{"formula": "Hg4ZnSe2Te3", "sg": "R3m", "case": "-3% biaxial strain in the (11-20) plane, other dimensions held", "xc": "GAM", "remark": "without LO-TO splitting", "top zone-centre optical mode [cm^-1]": 170}
{"formula": "Zr2SSe2Te", "sg": "Cm", "case": "-0.5% uniaxial strain along [010]", "xc": "rVV10", "remark": "without LO-TO splitting", "top zone-centre optical mode [cm^-1]": 285}
{"formula": "Cu3InAl2", "sg": "P4/mmm", "xc": "HSE06 hybrid DFT", "remark": "without LO-TO splitting", "top zone-centre optical mode [cm^-1]": 285}
{"formula": "Rb₄Li₂BiSb (rubidium lithium bismuth antimonide)", "sg": "Amm2", "xc": "HSE12", "remark": "without LO-TO splitting", "top zone-centre optical mode [cm^-1]": 429}
{"formula": "Ti4NbCo3", "sg": "P4/mmm", "xc": "r2SCAN meta-GGA", "remark": "doubtful: the cells may be in different spin or electronic states, so their differences needn't come from the stated change; without LO-TO splitting", "top zone-centre optical mode [cm^-1]": 318}
{"formula": "NbNi intermetallic", "sg": "P2₁/m", "xc": "PET-OMat-S (machine-learned potential)", "remark": "without LO-TO splitting", "top zone-centre optical mode [cm^-1]": 246}
{"formula": "chalcopyrite ZGP", "case": "biaxial ε_∥ = +1%, (110) plane", "xc": "vdW-DF2", "remark": "without LO-TO splitting", "top zone-centre optical mode [cm^-1]": 333, "experimental value": "unstrained ZnGeP2 (I-42d): highest zone-centre phonon = 399 cm⁻¹ (optical phonon spectroscopy)"}
{"formula": "Pb₆S₃SeTe₂", "sg": "C2/m", "xc": "PET-OMat-S (machine-learned potential)", "remark": "without LO-TO splitting", "top zone-centre optical mode [cm^-1]": 176}
{"formula": "Mg₃MoAs₄ (magnesium molybdenum arsenide)", "sg": "Pmn2₁", "xc": "HSE06 hybrid DFT", "remark": "without LO-TO splitting", "top zone-centre optical mode [cm^-1]": 321}
{"formula": "Nb₄Mo₃Pt intermetallic", "sg": "Pmmm", "case": "+4.5% (001) biaxial strain, out-of-plane dimension fixed", "xc": "DFT (PBEsol)", "remark": "without LO-TO splitting", "top zone-centre optical mode [cm^-1]": 215}
{"formula": "BaAs₂Sb", "sg": "C2/m", "xc": "DFT (PBEsol)", "remark": "without LO-TO splitting", "top zone-centre optical mode [cm^-1]": 228}
{"formula": "Mo₆Mn₄CoPd intermetallic", "sg": "I4/mmm", "case": "same cell size and shape as V₆Mn₄CoPd", "xc": "PET-OMat-S (machine-learned potential)", "remark": "without LO-TO splitting", "top zone-centre optical mode [cm^-1]": 349}
{"formula": "CrAg₃S₄ (chromium silver sulfide)", "sg": "P-43m", "xc": "r2SCAN meta-GGA", "remark": "without LO-TO splitting", "top zone-centre optical mode [cm^-1]": 381}
{"formula": "AgSnSb2", "sg": "Cmmm", "xc": "HISS", "remark": "without LO-TO splitting", "top zone-centre optical mode [cm^-1]": 126}
{"formula": "InGaAlVAs₄", "sg": "Pm", "case": "[100] axis strained by +2.4%, remaining dimensions unchanged", "xc": "r2SCAN meta-GGA", "remark": "without LO-TO splitting", "top zone-centre optical mode [cm^-1]": 339}
{"formula": "Tl₂H₂I₃Br", "sg": "Fmm2", "case": "biaxial ε_∥ = -1%, (001) plane", "xc": "HSE06 hybrid DFT", "remark": "without LO-TO splitting", "top zone-centre optical mode [cm^-1]": 1547}